Simulation summary

* SrHgS2O8 (R-3): PBEsol+D3(BJ) (remark: doubtful) m_h* (harmonic average over directions) 3.056 mₑ
* Sn2Ni3Cu3 (Pm, monoclinic), under biaxial strain of -2.4% in the (010) plane: r²SCAN electronic density of states near the Fermi level (within about 0.2 eV) 0.430 states/eV per atom, strain energy 13.69 meV/atom, mean biaxial stress (tension positive) -7.104 GPa
* Mo2CrSi2C5 (P3m1, trigonal): r²SCAN V/N 11.4 Å³ per atom
* GaZr2C MAX phase: PET-MAD-S 1.6 (machine-learned potential) (remark: without LO-TO splitting) top zone-centre optical mode 559 cm-1
* ordered Mg0.5Zn0.5O (I-42d, tetragonal), under biaxial strain of +1.5% in the (001) plane: DD-RSH-CAM calculated minimum direct band gap 5.262 eV [experiment: Mg0.5Zn0.5O (alloy, P63mc): band gap 4.5 eV (film)]
* GdOH (R-3m, rhombohedral): WC calculated VBM–CBM gap 1.85 eV
* AgW3O8 (C2/m, monoclinic), at the lattice parameters of Cr3AgO8: GGA-PBEsol electronic density of states near the Fermi level (within about 0.4 eV) 0.324 states/eV per atom
* hexagonal-diamond Ge (P63/mmc, hexagonal), under biaxial strain of +1.5% in the (11-20) plane: Tersoff (force field) V/N 23.2 Å³ per atom [experiment: unstrained Ge (Fd-3m): volume 22.64 Å³/atom (298 K, diffraction)]
* HgCd3S2Se2 (R3m, rhombohedral), +1.6% (11-20) biaxial strain, out-of-plane dimension fixed: DFT-LDA (remark: doubtful: the gap is so narrow that the bands may be crossed or inverted) calculated VBM–CBM gap 0.05 eV
* ordered TaW4.5Mo0.5 (P-3m1, trigonal), under biaxial strain of +1.6% in the (11-20) plane: r²SCAN V/N 16.5 Å³ per atom
* ReTiAs2 (Pmc21, orthorhombic): PET-OMat-S (machine-learned potential) B_0 147 GPa
* CdGePSb (I212121), on the lattice of CdGePAs: GGA-PBEsol (remark: doubtful: the gap is so narrow that the bands may be inverted) CBM effective mass 0.05 mₑ